DFT results

Compound; Symmetry; Case; observed; Method; Calculated Eg [eV]
Sc3SiSe2; Immm; -; -; HISS; 0.00
ZrTiN2O; Fmm2; -; -; HSE06; 2.12
Ni3SnN; Pm-3m; +3% biaxial strain in the (111) plane; -; HSE06; 0.00
half-Heusler TiIrAs; F-43m; -; -; DD-r²SCANH; 1.54
Cd2ZnSe3; I-4m2; -; Cd2ZnSe3 (alloy, P63mc): band gap = 1.99 eV (295 K, photoluminescence); r²SCAN0; 2.60
AgGa2S3I; Cm; -; -; r2SCAN; 1.51
Ti4RuPd; P4/mmm; -3% biaxial strain in the (001) plane; -; MS-PBEl; 0.00
ordered Mg0.2Zn0.8O; I4/mmm; -; Mg0.2Zn0.8O (alloy, wurtzite, P63mc): optical gap = 3.75 eV (film, 300 K, nominal composition, Mg fraction 0.1725 by EDX, Tauc plot of absorption); HSE06; 3.03
ordered Sc0.25In0.5Ga0.25N; C2/m; -1.5% biaxial strain in the (010) plane; -; HSE06; 2.11
Zr5TiN6; P-3m1; -; -; HSE06; 0.00
MnAlH6; R-3; -; -; PBEsol+DMFT; 0.00
Sb4AlN5; I-4m2; -; -; HSE06; 0.00
Y3Pt2Zn; P4/mmm; -; -; LDA; 0.00
Al3PAs2; I-4m2; -; -; HSE06; 2.14
Pd5AgSe; P4/mmm; -; -; HISS; 0.00
Pb3CdS2Se2; R3m; -; -; DD-r²SCANH; 1.12
Mg2CdZn2Se5; R3m; on the lattice of Mg2CdZn2S5; -; PBEsol0; 3.37
GaAlTe2Se; Cm; -; -; HSE06; 0.67
MgB2GeO6; R-3; -; -; HSE06; 6.57
Ga2AlBN4; P-42m; +0.75% biaxial strain in the (001) plane; -; r2SCAN; 3.35
Y3PdAg2; P4/mmm; on the lattice of Y3PdZn2; -; HSE06; 0.00
GeSiC2; P-4m2; at 2 GPa; -; r2SCAN; 1.79
MgSn3S2Se2; R-3m; -; -; BEEF-vdW; 0.00
V3Ge; P4/mmm; -; V3Ge (Pm-3n): band gap = 0 eV (a metal, no gap); HISS; 0.00
MgVI3Br; C2/m; -; -; HSE06+D3(BJ); 3.52
TaNb3AsBi3; Pmm2; +1.2% uniaxial strain along [010]; -; optB86b-vdW; 0.00
ZrAl2; P6/mmm; -; ZrAl2 (P63/mmc): band gap = 0 eV (a metal, no gap); HSEsol; 0.00
ordered GaP0.2As0.2Sb0.6; R3m; on the lattice of Al5PAsSb3; -; SCAN+rVV10; 0.00
Ti2NiAg; P4mm; -; -; v2-sregTM; 0.00
MoVS2Se2; P3m1; at 3 GPa; -; r²SCAN+D3(BJ); 0.00
TaV3P2; I4mm; -; -; LDA; 0.00
Ru2AuAl3; P4/mmm; on the lattice of Ru2CuAl3; -; rSCAN; 0.00